CoCu [R-3m, rhombohedral], +1.5% uniaxial strain along [11-20] by MACE-MPA-0 (machine-learned potential) → energy relative to the unstrained cell 1.690 meV/atom, uniaxial stress, positive in tension 3.058 GPa
Si5C4Ge [R3m, rhombohedral] by rev-vdW-DF2 → formation energy 0.0 eV/atom
NaCuO2 [Cmc21, orthorhombic] by r²SCAN → formation energy -1.1 eV/atom
Na4CuPdF8 [P-1, triclinic], +1.2% biaxial strain in the (001) plane by r²SCAN → longest distance from F to its first shell of neighbours 1.984 Å, strain normal to the (001) plane -1.243 %
TaNb2Co3 [P4/mmm, tetragonal], no spin by GGA-PBEsol → volume 14 Å³/atom
PbRuSb2 [R3m, rhombohedral], at 4 GPa by GGA-PBEsol → density 9.651 g/cm³, mean distance to the nearest neighbour 2.740 Å, mean distance from the Sb site to its first shell of neighbours 2.660 Å
TiSe [P63/mmc, hexagonal] by SevenNet-l3i5 (machine-learned potential) → volume 17 Å³/atom; vs experiment: volume = 17.06 Å³/atom (diffraction)
CoCl2, 2D form, +2.4% biaxial strain in its plane by LDA (VWN)+U → net magnetic moment 1.0 μB/atom
Ba4SbNbS8 [C2/m, monoclinic], +1.2% uniaxial strain along [010] by SevenNet-l3i5 (machine-learned potential) → volume 29 Å³/atom
TiSnS3Se [P3m1, trigonal], -3% biaxial strain in the (0001) plane by PBE+D3(BJ) → strain normal to the (0001) plane 1.933 %
Ta2IrAl [Pmmm, orthorhombic] by PET-OMat-S (machine-learned potential) → formation energy -0.5 eV/atom
FeNi [Pm-3m] by vdW-DF-cx → net magnetic moment 1.7 μB/atom; vs experiment: Fe0.5Ni0.5 (alloy, Fm-3m): saturation moment per atom = 1.56 μB (single crystal, 300 K, disordered, volume magnetization)
LiNbMoO6 [R3, rhombohedral] by GGA-PBE → calculated smallest direct gap 2.604 eV
Cd3SeTe2 [P-3m1, trigonal], at 4.5 GPa by GGA-PBE → density of states within about 0.2 eV of the Fermi level 0.329 states/eV per atom
Ti3VO8 [C2/m], +1.5% biaxial strain in the (100) plane by GGA-PBEsol → lattice constant a 8.985 Å, lattice constant b 5.914 Å, lattice constant c 4.646 Å, density 4.339 g/cm³, mean distance to the nearest neighbour 1.932 Å, shortest distance from Ti to its first shell of neighbours 1.942 Å
In2GaAlO6 [P-6m2, hexagonal] by GGA-PBEsol (remark: doubtful) → hole mass (harmonic mean over directions) 1.810 m_e
As2S3, sheet by LDA → electron affinity 4.5 eV
BaCrSb2 [I4/mmm, tetragonal], at 6 GPa by CHGNet 0.3.0 (machine-learned potential) → volume 27 Å³/atom
HfRuC [P-62m, hexagonal] by PET-MAD-S 1.6 (machine-learned potential) → bulk modulus 245 GPa
TiVO4 [P21/c, monoclinic], -1.5% biaxial strain in the (001) plane, other dimensions held by r²SCAN → net magnetic moment 0.2 μB/atom
HfZrN2 [P4/mmm, tetragonal], -0.8% biaxial strain in the (001) plane by PET-MAD-S 1.6 (machine-learned potential) (remark: without LO-TO splitting) → highest zone-center phonon frequency 514 cm-1
HfGe4SiN8 [C2/m, monoclinic], -2.25% uniaxial strain along [001] by GLLB-SC → hole mass (harmonic mean over directions) 0.524 m_e
Mg3MnZn2O6 [P3m1, trigonal], P3m1 order with 25% unlike pairs by HSE06 (remark: not the ground state) → largest spin moment on one atom 4.010 μB
PdNiSi2 [Pmn21, orthorhombic], +1% biaxial strain in the (100) plane by PW91 → density of states within about 0.2 eV of the Fermi level 0.283 states/eV per atom